Simulation summary

With PBEsol+DMFT, we obtain for the Fe-Co-Ni-Pd compound Fe6Co4NiPd (C2/m) a maximum PM-phase persistent d-shell moment of 2.314 μ_B and a largest instantaneous d-shell magnetic moment of 2.620 μ_B.
Calculations on TaO2H (R3m) with SCAN+rVV10 yield a V/N of 9.6 Å3/atom.
Calculations on CuPSe (Pmn2_1) with MACE-MPA-0 (machine-learned potential) yield a formation energy of 0.00 eV per atom.
In the lab, unstrained SnNa2TeO6 (P21/c) shows a volume of 11.35 Å³/atom (diffraction). Calculations on SnNa2TeO6 (R3) (uniaxial strain ∥ [0001]: +2%) with DFT-PBEsol yield a V/N of 13.4 Å3/atom.
When unstrained CsPbI3 (Pnma) is measured, the volume is 44.39 Å³/atom (293 K, diffraction). Calculations on gamma-CsPbI3 (Pnma) (+0.5% biaxial strain in the (001) plane) with hybrid DFT (HSE06) yield a V/N of 47.8 Å3/atom.
Calculations on Bi2As3P3S12 (Pm) with rVV10 yield an ω_max(Γ) of the simulation cell of 449.9 1/cm.
Calculations on the scandium indium oxide ScInO3 (Pmn2_1) with r2SCAN+D3(BJ)-ATM yield a conduction-band effective mass of 0.35 mₑ.
With HISS, we obtain for δ-WN (shear strain of +2.25% between the [0001] and [1-100] directions) a lowest zone-center optical phonon frequency (negative if imaginary) of 476.9 1/cm.
Calculations on Hf2SnPtTe8 (P3m1) with r2SCAN+rVV10 yield a DOS near EF (about ±0.4 eV) of 0.271 states/eV per atom.
In the lab, LiRuF6 (R-3) shows a = 5.074, c = 13.524 Å (299 K, synchrotron powder XRD). Calculations on the lithium ruthenium fluoride LiRuF6 (R-3) with DFT (r2SCAN) yield an a-axis length of 5.031 Å, a c-axis length of 13.50 Å, a mass density of 3.738 g/cm3 and a mean nearest-neighbour distance of 1.885 Å.
Calculations on the scandium indium telluride Sc2InTe (R3m) with DFT-PBEsol yield a formation energy of -0.67 eV per atom.
With hybrid DFT (HSE06), we obtain for Ag4Ge2S4TeSe (Cm) a formation energy of -0.28 eV per atom.
With MACE-MPA-0 (machine-learned potential), we obtain for B19 NiTi (Pmma) a lowest zone-center optical phonon frequency (negative if imaginary) of 108.2 1/cm.
With PET-OMat-S+D3(BJ) (machine-learned potential), we obtain for MgSnO2 (I4mm) a lowest zone-center optical phonon frequency (negative if imaginary) of 204.6 1/cm.
Calculations on CaMgZn2In (I-4m2) with DFT (LDA) (remark: doubtful: it relaxed to a cell whose proportions differ from the given one's by over 8%) yield a lowest zone-center optical phonon frequency (negative if imaginary) of 97.84 1/cm.
Experimentally, BiSbSe2Te (alloy, R-3m) at ambient pressure has a highest zone-centre phonon of 186.6 cm⁻¹ (5 K, Raman). Calculations on BiSbSe2Te (P21/m) (at 3 GPa) with PET-OMAD-S+D3(BJ) (machine-learned potential) (remark: without LO-TO splitting) yield a maximum zone-center phonon frequency (no LO-TO splitting) of 187 1/cm.